Calculated properties

ordered Sn₀.₁₂₅Ge₀.₆₂₅Si₀.₂₅ [P3m1], phosphorus dopant on a tin site (P_Sn), 1 out of 4; vdW-DF-cx; density of electronic states g(E) within roughly 0.4 eV on either side of the Fermi level 0.127 states/eV per atom
BAlSb₂ [R3m], germanium dopant on a boron site (Ge_B), 1 out of 7; r2SCAN+SOC; density of electronic states g(E) within roughly 0.4 eV on either side of the Fermi level 0.120 states/eV per atom
LaAgF₄(112̄0) surface [R3̄m], 8.3 Å thin film; PBEsol+D3(BJ); valence band maximum below the vacuum level 5.05 eV
diamond cubic Sn; DFT (PBE); a-axis length 6.647 Å; crystal density 5.369 g/cc; average nearest-neighbor distance 2.878 Å; average distance from Sn to its 4 nearest neighbors 2.878 Å [lab value: a = 6.49 Å (grey, 293 K), density = 5.76 g/cm³ (grey, 298 K)]
Sr₂TiSnO₆ [P4/mbm]; rigid-ion Morse (force field); V/N 12.7 Å3/atom
Ti₄InC₂Sb(112̄0) surface [P6̄m2], 4.8 Å thin film; DFT (PBE); E_vac − E_F 3.96 eV
YAlO3 [R-3c]; r2SCAN meta-GGA; V/N 10.1 Å3/atom [lab value: YAlO3 (P63/mmc): volume = 12.34 Å³/atom (diffraction)]
SnGeSeTe(112̄0) surface [R3m], 10.6 Å thin film; vdW-DF-C09 (remark: doubtful: it includes the strain energy of another functional's geometry); E_surf 0.56 J m⁻²